compound  symmetry  system  theory  result  observed
alpha-Bi2SeO5  -  +1.6% [001] uniaxial strain, lateral dimensions fixed  N12  theoretical minimum direct band gap 3.198 eV  -
In5GaAs3PSb2  P1  biaxially strained by -1.2% in the (010) plane  SCAN+rVV10  theoretical bandgap energy 0.0 eV  -
Hf2Zr2N3  I4/mmm  on the lattice of Hf2Nb2N3  DFT-PBEsol  D(E) averaged from about 0.2 eV below to about 0.2 eV above EF 0.472 states/eV per atom  -
FePt2Ni  P4/mmm  -  hybrid DFT (HSE06)  D(E) averaged from about 0.2 eV below to about 0.2 eV above EF 0.246 states/eV per atom; spin polarization near EF -36.53 %; highest spin magnetic moment among all atomic sites 3.751 μB  -
NbPtIr4  F-43m  -  hybrid DFT (HSE06)  lowest zone-centre optic mode frequency (negative when imaginary) -100.9 cm-1  -
ordered CdSe0.2Te0.8  R3m  -  DFT-PBEsol  V/N 33 Å3/atom  -
In7PAs6  R3m  -  GFN1-xTB (tight binding)  V/N 28 Å3/atom  -
YAuZnAl2  I4mm  -  DFT-PBEsol  V/N 19 Å3/atom  -
Ruddlesden-Popper Ba2SnO4  I4/mmm  biaxially strained by -1.6% in the (001) plane  rev-vdW-DF2  V/N 16 Å3/atom  unstrained Ba2SnO4 (I4/mmm): volume = 16.17 Å³/atom (diffraction)
LiAg2BiCl6  R3  -  DFT-PBEsol  ΔEf -1.0 eV atom⁻¹  -
Ti2SiC  P4/mmm  -1% strain applied along the [100] axis  DFT (r2SCAN)  c lattice constant 4.771 Å; density 4.264 g/cc; average distance from each atom to its closest neighbor 2.354 Å; shortest center-to-vertex distance in the C coordination polyhedron 2.354 Å; longest C bond length in the first coordination shell 2.385 Å; average transverse strain 0.260 %  -
Bi2S2Se  R-3m  +1.6% strain applied along the [1-100] axis  r2SCAN+D3(BJ)  theoretical bandgap energy 1.0 eV  -